{"formula": "Ca2PaN3", "sg": "C2/m", "xc": "DFT-r2SCAN", "computed band gap [eV]": 2.06}
{"formula": "BaB2S", "sg": "P4/nmm", "xc": "DFT-HSE06", "computed band gap [eV]": 0.93}
{"formula": "B11C12N9", "sg": "Fmm2", "xc": "DFT-HSE06", "computed band gap [eV]": 1.36}
{"formula": "ScGa3O6", "sg": "P21/m", "xc": "DFT-HSE06", "computed band gap [eV]": 4.67}
{"formula": "ordered MgTe0.25Se0.75", "sg": "R-3m", "case": "start: r²SCAN", "xc": "GW (G0W0 from r2SCAN)", "computed band gap [eV]": 1.80}
{"formula": "NaScTe2", "sg": "R-3m", "case": "start: r²SCAN", "xc": "GW (G0W0 from r2SCAN)", "computed band gap [eV]": 2.00, "measured": "band gap 1.2 eV (powder, optical absorption)"}
{"formula": "InAsS3", "sg": "Cmc21", "xc": "DFT-HSE06", "computed band gap [eV]": 1.50}
{"formula": "Cs3AsSe3", "sg": "P213", "xc": "HSE06+D3", "computed band gap [eV]": 2.94}
{"formula": "NdCu3Se2S", "sg": "Pnma", "xc": "HSE06+D3", "remark": "4f levels left out", "computed band gap [eV]": 1.51}
{"formula": "1T-ZrS2", "sg": "P-3m1", "xc": "evGW0", "computed band gap [eV]": 2.15, "measured": "band gap 1.82 eV"}
{"formula": "MgSc4Al6O16", "sg": "C2", "xc": "DFT-r2SCAN", "computed band gap [eV]": 4.17}
{"formula": "Ba15SrThSn15O48", "sg": "P1", "xc": "B3LYP", "computed band gap [eV]": 3.03}
{"formula": "Bi2TeO6", "sg": "P321", "xc": "DFT-HSE06", "computed band gap [eV]": 3.30}
{"formula": "CdAl2SnAs4", "sg": "I-4", "xc": "DD-RSH-CAM with spin-orbit coupling", "computed band gap [eV]": 1.21}
{"formula": "CaCdMn11Al7Si11O44(AsO4)", "sg": "P1", "xc": "r2SCAN+U", "computed band gap [eV]": 3.65}
{"formula": "TbPtGe", "sg": "Pnma", "xc": "DFT-r2SCAN", "remark": "4f levels left out", "computed band gap [eV]": 0.00}
{"formula": "perovskite lanthanum titanium trioxide", "sg": "Pnma", "xc": "DFT-r2SCAN", "computed band gap [eV]": 0.00, "measured": "band gap 0.1 eV (300 K, optical conductivity)"}
{"formula": "CaPbCdF6", "sg": "P-3m1", "xc": "G0W0 with spin-orbit coupling", "computed band gap [eV]": 6.06}
{"formula": "Ni6GaGe", "sg": "Fm-3m", "xc": "DFT-r2SCAN", "computed band gap [eV]": 0.00}
{"formula": "K2Na4Ba3O6", "sg": "P-3m1", "xc": "DFT-HSE06", "computed band gap [eV]": 3.84}
{"formula": "SrCa3CdO5", "sg": "Immm", "xc": "DFT-HSE06", "computed band gap [eV]": 2.72}
{"formula": "BeBCN3", "sg": "C2221", "xc": "DD-r2SCANH", "computed band gap [eV]": 6.30}
{"formula": "Sr5O(PO4)3", "sg": "P63/m", "xc": "DFT-r2SCAN", "computed band gap [eV]": 1.72}
{"formula": "FePd2", "sg": "I4/mmm", "xc": "DFT-r2SCAN", "computed band gap [eV]": 0.00}